Simulation summary

With BEEF-vdW, on RPBE's structures, we obtain for hexagonal Pt3Pd3GeSb2(11-21) [P-62m] (slab: large) (remark: relaxed again to a volume 10% larger than its try's) an adsorption energy of O by BEEF-vdW of 1.27 eV, an adsorption energy of OH by BEEF-vdW of 0.11 eV and an adsorption energy of O less that of OH by BEEF-vdW of 1.16 eV. When RbF (Fm-3m) is measured, the volume is 22.43 Å³/atom (diffraction). With DFT (r2SCAN), we obtain for CsCl-type RbF a volume of 19.2 Å³ per atom. With DFT (r2SCAN), we obtain for Fe12Rh16Ga3 [Fm-3m] a volume of 13.7 Å³ per atom. Calculations on monoclinic SrK2Si2O6 [C2/m] with DFT (r2SCAN) yield a computed least direct gap of 4.84 eV. With HSE06 with spin-orbit coupling, we obtain for rhombohedral BiCa2I [R-3m] an excess of the least direct gap over the band gap by HSE06 with spin-orbit coupling of 0.11 eV and a narrowing of HSE06's band gap by spin-orbit coupling of 0.54 eV. With DFT (r2SCAN), we obtain for monoclinic GaPd2Si(10-2) [P2_1] a work function of 4.76 eV. With r2SCAN+rVV10, we obtain for orthorhombic Hf7BiSi7BO32(010) [Pmm2] a surface energy of 1.36 J/m². With DFT (r2SCAN), we obtain for tetragonal ZnCu2Ir(221) [P4/mmm] a work function of 4.76 eV. With r2SCAN+rVV10, we obtain for KCdF3 [Pnma] a net moment of 0.00 μB per atom. With DFT (r2SCAN), we obtain for Hf2Ni2Pd3Pt [Cm] an energy of formation of -0.79 eV per atom. Calculations on trigonal TlZr2ScB5 [P-3m1] with DFT (r2SCAN) yield a net moment of 0.00 μB per atom. Calculations on monoclinic TaZnLaSrO6(010) [Pc] with DFT (r2SCAN) yield a surface energy of 1.11 J/m². Calculations on the (0001) surface of BaCaMg4N4 [P-3m1] with DFT (r2SCAN) yield a surface energy of 0.65 J/m². With r2SCAN+rVV10, we obtain for rhombohedral Zr2Sc2KC3Cl2 [R-3m] a bulk modulus of 106 GPa. With hybrid DFT (HSE06), we obtain for trigonal Hg7MoP13 [P-3] a computed band gap of 0.18 eV. With DFT (r2SCAN), we obtain for SrCuO2 [Cmcm] a net moment of 0.00 μB per atom. With DFT (r2SCAN), we obtain for triclinic In3Zn10Au14Li [P1] a net moment of 0.00 μB per atom. Calculations on monoclinic V9RhCr2Mg6O24(011) [C2/m] with DFT (r2SCAN) yield an adsorption energy of whole CH4 in r2SCAN of -0.57 eV. With DFT (r2SCAN), we obtain for orthorhombic Al2Ru3Zr [Cmmm] a volume of 14.6 Å³ per atom. With DFT (r2SCAN), we obtain for orthorhombic MoSeS [Pnnm] a density of 5.62 g/cm³, an energy above competing phases of -1 meV/atom and a cohesive energy of 4.57 eV/atom. Calculations on interstitial H in beta-InSe with r2SCAN+rVV10, against HSE06's band edges yield a defect's donor level, below the conduction-band bottom of 0.49 eV, a defect's acceptor level, above the valence-band top of 0.71 eV, a defect's deepest level, from the nearer band edge of 0.49 eV and a formation energy of interstitial H⁺ at the valence-band top of 1.18 eV. Calculations on monoclinic RhLiP2O7 [P2_1] with r2SCAN+D4 yield an energy of formation of -2.09 eV per atom. Calculations on triclinic CrY8Sr3F32 [P1] with r2SCAN0 yield a density of 4.75 g/cm³. Calculations on orthorhombic MgRa2H2S2 [Pnma] with hybrid DFT (HSE06) yield an energy of formation of -1.26 eV per atom. With r2SCAN+rVV10, we obtain for monoclinic Hg(HF2)F·H2O [P2_1/m] an energy above competing phases of 37 meV/atom. Calculations on monoclinic Al5LiO2N4 [P2/m] with DFT (r2SCAN) yield a net moment of 0.00 μB per atom. With DFT (r2SCAN), we obtain for trigonal Sr2OF2 [P-3m1] a net moment of 0.00 μB per atom. Calculations on trigonal Ge3TeSe2 [P3m1] with hybrid DFT (HSE06) yield a computed least direct gap of 0.82 eV. With r2SCANh, we obtain for orthorhombic Ga2InSb3 [Cmc2_1] an energy of formation of -0.26 eV per atom. With DFT (r2SCAN), we obtain for hexagonal Ba3NTe(21-30) [P6_3/mmc] a surface energy of 0.13 J/m². Calculations on PbB4O7 [Pmn21] with r2SCAN with spin-orbit coupling yield a spin splitting at the valence edge in r2SCAN of 1 meV, a linear coefficient of the valence edge's spin splitting in r2SCAN of 0.04 eV Å, a share of Rashba's pattern in the valence edge's spins in r2SCAN of 0.00 %, a spin splitting at the conduction edge in r2SCAN of 0.000 meV and a linear coefficient of the conduction edge's spin splitting in r2SCAN of 0.03 eV Å. With r2SCAN+rVV10, we obtain for the (310) surface of RaSrTi2O6 [Pm-3m] a surface energy of 1.38 J/m².